- BeGa2O4 (space group Pnma): DFT-r2SCAN calculated band gap 3.69 eV
- BaCuO2 (space group Cmcm): r2SCAN+U with independent particles and r2SCAN+U's gap, where absorption reaches 1 per μm optical absorption edge taken at α = 1 μm⁻¹ 1.66 eV
- CaZrTa2O2N4 (space group P1), (211) surface: DFT-r2SCAN surface energy γ 1.57 J m⁻²
- Fe8Co3Pt (space group I4/mmm), (114) surface: DFT-r2SCAN surface energy γ 2.56 J m⁻²
- HfW24O50 (space group P3): r2SCAN+U calculated band gap 1.27 eV
- Sc2Tc3Si (space group P63/mmc): DFT-r2SCAN r2SCAN resistivity of a square wire of width 8 nm at room temperature 36.5 micro-ohm cm
- LiAg3Si2O6 (space group P2_1): r2SCAN+rVV10 shear modulus G 18 GPa, Young's modulus E 50 GPa
- Cu3OF4 (space group C2/c): DFT-HSE06 calculated band gap 3.69 eV
- WAl2C2 (space group P63/mmc): DFT-HSE06 magnetic moment per atom 0.00 μB/atom
- Na5LiAl2F12 (space group R3): DFT-r2SCAN bulk elastic modulus 57 GPa
- CaSiTeO6 (space group P312): DFT-r2SCAN electronic dielectric permittivity εel (r2SCAN meta-GGA) 3.22
- TaBeSi (space group P6_3/mmc), (20-23) surface: DFT-r2SCAN surface energy γ 1.56 J m⁻²
- (SF3)(BF4) (space group P23), spin-paired calculation: r2SCAN+rVV10 cell volume per atom 14.6 A^3/atom; vs measured: (SF3)(BF4) (Pnma): volume = 13.77 Å³/atom (diffraction)
- Ba2CaSc2S6 (space group C2/c), temperature: 300, mass of: Ca, mass: 173.0: Boltzmann equation in PET-MAD, on a structure that the potential relaxed and DFT didn't, with Ca's mass set to 173 wave-like tunneling fraction of κL at room temperature from the Boltzmann transport equation with a machine learning potential and one element's atomic mass altered 41.11 %, 4ph share of the total scattering rate of heat-carrying phonons at room temperature (phonon BTE with an ML potential, mass substitution on one element) 9.4 %, Λ50 at room temperature (phonon BTE, MLIP, mass of one element changed) 2.2 nm, lattice thermal conductivity along the a axis at room temperature from the Boltzmann transport equation using a machine learning interatomic potential, with the mass of one element altered 1.17 W/m-K, lattice thermal conductivity along the b axis at room temperature from the Boltzmann transport equation using a machine-learning potential with the atomic mass of one element changed 0.54 W/m-K, c-axis κL at room temperature (MLIP, phonon BTE, one element's mass modified) 0.96 W/m-K
- CoTaO4 (space group I41md), no spin: r2SCAN+U D_calc 8.18 g/cm^3
- CoZnInGa (space group P42nm), (310) surface, no spin: DFT-r2SCAN work function 4.27 eV